## rhombohedral NiLa2MnO6
optPBE-vdW results
maximum spin magnetic moment on a single atom: 2.881 μ_B
observed: NiLa2MnO6 (double perovskite): ordered moment 3 μB (ceramic, for Mn, neutron diffraction)

## 2H-AgAlO2, -1.2% biaxial strain in the (11-20) plane
DFT-HSE06 results
mean atomic volume: 11 Å^3/atom
observed: unstrained AgAlO2 (P63/mmc): volume 11.09 Å³/atom (diffraction)

## MgHg3S2Se2 (R3m)
PET-MAD-S 1.6 (machine-learned potential) results
remark: without LO-TO splitting
top zone-centre optical mode: 255 cm⁻¹

## SrZrTi2O7 (C2)
DFT-r2SCAN results
CBM effective mass: 1.96 m₀

## MoCo7 (P-6m2)
MACE-MPA-0 (machine-learned potential) results
bulk modulus B: 208 GPa

## RhAgCu2 (Pmm2)
DFT-r2SCAN results
calculated density: 10.33 g/cm^3
average nearest-neighbour interatomic distance: 2.588 angstrom
a-axis lattice constant: 2.681 angstrom
b-axis length: 8.732 angstrom
c: 4.640 angstrom
mean bond length between the Rh site and its 12 nearest neighbours: 2.706 angstrom

## C2H5NO2 (P21), at 4 GPa
rVV10 results
mean atomic volume: 7 Å^3/atom
observed: C2H5NO2 (P21) at ambient pressure: volume 7.74 Å³/atom (100 K, diffraction)

## zinc-blende InP (F-43m), +4.5% shear strain between [001] and [110]
TASK results
calculated electronic band gap: 1.6 eV
observed: unstrained InP (cubic (-43m), F-43m): band gap 1.35 eV